Calculations on anti-ThCr2Si2-type Er2BiO2 (pressurized to 8 GPa) with DFT (PBEsol) yield a volume of 17.7 Å^3/atom.
With DFT (PBEsol), we obtain for K2MgO2 (Immm) a volume of 17.9 Å^3/atom.
With GFN1-xTB (tight binding), we obtain for Pb5Se2Te3 (C2/m, no. 12) ((001) in-plane biaxial strain of -0.5%) a volume of 28.2 Å^3/atom.
Calculations on PbSrSn2O6 (Pmm2, no. 25) with DFT (r2SCAN) yield a volume of 13.6 Å^3/atom.
Calculations on hematite (ferric oxide) ((0001) in-plane biaxial strain of +3%) with MACE-MPA-0 (machine-learned potential) yield a volume of 11.2 Å^3/atom. In the lab, unstrained Fe2O3 (R-3c) shows a volume of 10.06 Å³/atom (diffraction).
Calculations on niobium dioxide (I4_1/a, no. 88) ((001) in-plane biaxial strain of +1.5%) with DFT (PBEsol) yield a volume of 11.7 Å^3/atom.
Calculations on ZrNb7N8 (Pmmm) with DFT (PBEsol) yield a volume of 10.6 Å^3/atom.
With PET-MAD-S 1.6 (machine-learned potential), we obtain for thallium tetrafluoroaluminate (I4/mcm, no. 140) a volume of 13.7 Å^3/atom. In the lab, it shows a volume of 14.11 Å³/atom (diffraction).
Calculations on B4NPAs2 (R3m, no. 160) with GFN1-xTB (tight binding) yield a volume of 11.1 Å^3/atom.
Calculations on Co2NiSi6 (Immm, no. 71) (uniaxially strained by +1.5% along [001]) with MACE-MPA-0 (machine-learned potential) yield a volume of 13.1 Å^3/atom.
With DFT (LDA), we obtain for LiYZn6P5 (I4mm, no. 107) (pressurized to 1 GPa) a volume of 16.5 Å^3/atom.
With PET-MAD-S 1.6 (machine-learned potential), we obtain for InAl3N3As (P3m1, no. 156) ((0001) in-plane biaxial strain of +2%) a volume of 14.5 Å^3/atom.